With MACE-MPA-0 (machine-learned potential), we obtain for InScAl2O6 (P21/c) (remark: without LO-TO splitting) a highest-frequency Γ mode without LO–TO splitting of 756 1/cm. With LDA, we obtain for Sr2RuSnO6 (Fm-3m) a net spin moment of 0.19 μB per atom. Calculations on Ir2PtCuAl8 (C222) with RPBE yield a calculated energy gap of 0.00 eV. With r²SCAN, we obtain for ZrTaSi2 (P4/mmm) a ΔEf of -0.38 eV atom⁻¹. With PBE, we obtain for monoclinic WO3 (P21/c) a minimum first-shell distance around O of 1.786 Å and a longest O–neighbour distance in the first coordination sphere of 1.924 Å. Calculations on SnGeSi10 (Cm) (+2.4% biaxial strain in (001), no Poisson relaxation) with PBEsol yield a strain-induced change in total energy of 15.36 meV atom⁻¹ and a mean in-plane normal stress in the tension-positive convention of 4.597 GPa. With PBEsol, we obtain for corundum-type In2O3 (biaxial ε∥ = -1%, (0001) plane) an atomic volume of 12.6 Å^3/atom. When unstrained In2O3 (R-3c) is measured, the volume is 12.61 Å³/atom (diffraction). With MACE-MPA-0 (machine-learned potential), we obtain for Ir3In (Pm-3m) a frequency of the lowest Γ-point optical mode (negative values denote imaginary frequencies) of 66.41 1/cm. Calculations on GeSi2N4 (P21/m) (uniaxially strained by -0.5% along [001]) with PBE yield a mh* (harmonic average over directions) of 1.143 m0, a strain-induced change in total energy of 0.265 meV atom⁻¹ and a σ (uniaxial, tension positive) of -1.401 GPa. Calculations on FeSbAs (Pmn21) (biaxial ε∥ = -1%, (001) plane) with PET-OMAD-S (machine-learned potential) (remark: without LO-TO splitting) yield a highest-frequency Γ mode without LO–TO splitting of 315 1/cm. With PBE+U, we obtain for NiZrTa2O8 (P2) a ΔEf of -3.15 eV atom⁻¹. Calculations on AlNbO4 (Cmmm) with SevenNet-l3i5 (machine-learned potential) yield a Hill shear modulus of 103.3 GPa, a VRH-averaged elastic modulus E of 265.1 GPa, a Poisson's ratio νH in the Hill approximation of 0.282, a vL (polycrystal) of 8.457 km/s, a speed of sound (shear waves, polycrystal) of 4.656 km/s and a θD from the mean sound velocity of 701.6 K. Calculations on beta-Si3N4 (under 6 GPa) with optB88-vdW yield a mh* (harmonic average over directions) of 1.006 m0. With PBE, we obtain for Ca2TiMoO6 (P4/mmm) a ΔEf of -2.73 eV atom⁻¹. With PBEsol, we obtain for CsLuAg8Sb4 (C2/m) (remark: doubtful: it includes the strain energy of another functional's geometry) a ΔEf of -0.10 eV atom⁻¹. Calculations on Eu3CoO4 (Pm-3m) with MACE-MPA-0 (machine-learned potential) (remark: without LO-TO splitting) yield a highest-frequency Γ mode without LO–TO splitting of 309 1/cm. Calculations on V2SiN2S2 (P-6m2) (biaxial ε∥ = -2.4%, (0001) plane) with PBE yield a strain-induced change in total energy of 22.01 meV atom⁻¹ and a mean in-plane normal stress in the tension-positive convention of -13.05 GPa. With PBE, we obtain for HfGeO4 (Pmmm) a frequency of the lowest Γ-point optical mode (negative values denote imaginary frequencies) of 58.03 1/cm. Calculations on Mo2Pt3Pd (Pmm2) (+2% biaxial strain in the (001) plane) with PBE yield an electronic DOS in a window of about ±0.2 eV centered on the Fermi energy of 0.651 states/eV per atom. With revPBE, we obtain for TiNbSi4 (Pmma) (-4.5% biaxial strain in (001), no Poisson relaxation) a calculated energy gap of 0.00 eV. Calculations on B3 BeS with r²SCAN (remark: doubtful: the result may have an error that comes from the set-up or the analysis) yield a conduction-band effective mass of 0.36 m0. With PBEsol, we obtain for Ge4TiSnO8 (P2/m) a mh* (harmonic average over directions) of 0.884 m0. With PBEsol, we obtain for Ni5S8 (C2/m) (-1% biaxial strain in the (001) plane) an electronic DOS in a window of about ±0.4 eV centered on the Fermi energy of 0.574 states/eV per atom. With rSCAN, we obtain for MgTiO3 (C2/m) (+3% biaxial strain in (001), no Poisson relaxation) a mh* (harmonic average over directions) of 2.748 m0. With MACE-MPA-0 (machine-learned potential), we obtain for a freestanding sheet of HfPt2SSe5 (uniaxial ε = +1% along the shortest lattice translation) a strain-induced change in total energy of 0.782 meV atom⁻¹ and an in-plane uniaxial stress (+ tensile, − compressive) of 0.660 N/m. With PBEsol, we obtain for B1 TiC an electronic DOS in a window of about ±0.2 eV centered on the Fermi energy of 0.150 states/eV per atom and a Fermi-surface average of vF of 5.666 10⁵ m/s. Calculations on rock-salt LaP (biaxial ε∥ = -3%, (001) plane) with PBE (remark: doubtful) yield an electronic DOS in a window of about ±0.2 eV centered on the Fermi energy of 0.107 states/eV per atom. With LAK, we obtain for a freestanding sheet of ordered Hg0.5Zn0.5Cl2 a CBM depth below vacuum of 4.52 eV. With r2SCAN+D3(BJ), we obtain for ZrBr3 (P63/mcm) (remark: doubtful) an electronic DOS in a window of about ±0.2 eV centered on the Fermi energy of 0.311 states/eV per atom. With SevenNet-0 (machine-learned potential), we obtain for NiZnNI (R3m) a frequency of the lowest Γ-point optical mode (negative values denote imaginary frequencies) of 53.46 1/cm. Calculations on AgS4Br (I41/a) with PET-OMat-S (machine-learned potential) (remark: doubtful: it relaxed to a cell whose proportions differ from the given one's by over 8%) yield an atomic volume of 26.9 Å^3/atom. With rSCAN, we obtain for WVSeTe3 (P3m1) (on the lattice of WMoSeTe3) (remark: doubtful) an electronic DOS in a window of about ±0.2 eV centered on the Fermi energy of 0.190 states/eV per atom and a spin polarisation in the vicinity of the Fermi level of 47.47 %.